When SnS2 (Fd-3m, #227) is calculated with HSE06, the theoretical smallest direct gap is 2.20 eV and the theoretical band gap with SOC is 2.07 eV. Experiment gives SnS2 (2H, P-3m1) a band gap of 2.2 eV (indirect). Experiment gives SnS2 (P-3m1) a smallest direct gap of 2.88 eV (optical measurement).